Computed values

Al2NP (space group P-4m2) was studied in LDA, where its bulk modulus equals 130 GPa.
PbHgO2 (space group R-3m) was studied in LDA, where its calculated band gap equals 0.95 eV.
CsBr2F (space group P4/mmm) (+3% biaxial strain parallel to (001)) was studied in AM05, where its volume equals 35.6 Å³ per atom.
Within PET-MAD-S 1.6 (machine-learned potential), W2RuAl5 (space group P4/mmm) is found to have a bulk modulus of 165 GPa.
As measured, BAs (F-43m) at ambient pressure has a smallest direct gap of 4.12 eV (298 K, ellipsometry). c-boron arsenide (at a pressure of 5 GPa) was studied in GW (G0W0@PBEsol), where its calculated smallest direct gap equals 4.165 eV.
Within PBEsol on HSE06 bands+SOC, tetragonal magnesium hydride (-0.5% uniaxial strain parallel to [110]) is found to have an electron mobility at 300 K (mean over directions) of 220.2 cm²/(V s), an electron mobility at 300 K (along the stress) of 173.1 cm²/(V s) and an electron mobility at 300 K (across the stress, on average) of 243.7 cm²/(V s).
stannite-type Cu2CdGeTe4 was studied in r2SCAN, where its calculated band gap equals 0.15 eV.
Ru3Mo (space group P4/mmm) (using the W3Mo cell parameters) was studied in r2SCAN, where its density of states within about 0.2 eV of the Fermi level equals 1.133 states/eV per atom, its spin polarisation near the Fermi level equals -0.70 % and its largest spin moment on one atom equals 1.478 μB.
Within r2SCAN, ordered Sc0.5In0.5N (space group P4/nmm) is found to have a formation energy of -1.06 eV per atom.
Within PET-OMat-S (machine-learned potential), CdBi2O6 (space group P-31m) is found to have a lowest optical phonon at the zone centre (negative if imaginary) of 65.89 cm⁻¹.
Experiment gives Mg0.5Zn0.5O (alloy, P63mc) a band gap of 4.5 eV (film). Within GW (G0W0@PBE), ordered Mg0.5Zn0.5O (space group P-6m2) is found to have a calculated smallest direct gap of 3.777 eV.
magnesium germanium nitride (MgGeN2) (space group R3m) was studied in PBEsol (remark: doubtful: the gap is so narrow that the bands may be inverted), where its mean electron effective mass equals 0.11 electron masses.
Experimentally, unstrained CuZn (CsCl type, Pm-3m) has a = 2.945 Å. Experimentally, unstrained CuZn (zhanghengite, Pm-3m) has a density of 8.32 g/cm³ (calculated from X-ray cell). Within PBEsol, β-brass (CuZn) (space group Pm-3m) (-1% biaxial strain in the (111) plane) is found to have a lattice constant a of 2.895 Å, a density of 8.821 g/cm³, a mean distance to the nearest neighbour of 2.499 Å, a shortest distance from Zn to its first shell of neighbours of 2.499 Å, a longest distance from Zn to its first shell of neighbours of 2.533 Å and a strain normal to the (111) plane of 0.546 %.
Within r2SCAN, SnZnSe2 (space group P-4m2) is found to have a volume of 29.3 Å³ per atom.
TiNbC2 (space group P4/mmm) was studied in PBEsol, where its volume equals 10.5 Å³ per atom.
B2 ruthenium aluminide (space group Pm-3m) was studied in LDA, where its density of states within about 0.4 eV of the Fermi level equals 0.723 states/eV per atom.